First-principles data

Bi2I4O13 (space group P212121) (at the r²SCAN equilibrium geometry) was studied in PBE0, where its calculated bandgap energy equals 5.19 eV.
KAg2SbS4 (space group I-42m) was studied in HSE06+D3, where its calculated bandgap energy equals 1.34 eV.
Within HSE06+D3, SmScO3 (space group Pnma) (remark: 4f levels left out) is found to have a calculated bandgap energy of 6.31 eV. When SmScO3 (Pnma) is measured, the optical gap is 5.55 eV (from extrapolating the direct absorption edge, at an unstated temperature, by spectroscopic ellipsometry, on a film).
Within QSGW, Li2SO4·H2O (space group P21) (at the r²SCAN equilibrium geometry) is found to have a calculated bandgap energy of 11.52 eV.
Rb2Cu2TiS4 (space group P42/mcm) was studied in r²SCAN0, where its calculated bandgap energy equals 3.47 eV. In experiments on it, the band gap is 2.19 eV (optical absorption).
Within G0W0@r²SCAN+U, Cu2CoSnS4 (space group I-42m) (on the r2SCAN structure) is found to have a calculated bandgap energy of 1.07 eV.
RbBO2 (space group R-3c) was studied in HSE06 hybrid DFT, where its calculated bandgap energy equals 5.59 eV.
Within HSE06 hybrid DFT, orthorhombic Ca2Ge is found to have a calculated bandgap energy of 0.76 eV.
ZrSiO4 (space group I41/amd) (at the r²SCAN equilibrium geometry) was studied in r²SCAN0, where its calculated bandgap energy equals 7.63 eV. Experiment gives it a band gap of 7.1 eV (estimate from synchrotron-excited luminescence spectra).
Within evGW0, α-CsCl (space group Pm-3m) (on the r2SCAN+rVV10 structure) is found to have a calculated bandgap energy of 8.74 eV. Experiment gives it a band gap of 8.3 eV (CsCl type, mostly low-temperature values).
iridarsenite (IrAs2) was studied in vdW-DF2, where its calculated bandgap energy equals 0.51 eV. Experiment gives it an optical gap of 1.0 eV (298 K, approximate).
tetragonal BaTiO3 (space group P4mm) (at the r²SCAN equilibrium geometry) was studied in mTASK, where its calculated bandgap energy equals 2.85 eV. In experiments on it, the band gap is 3.3 eV (n-type).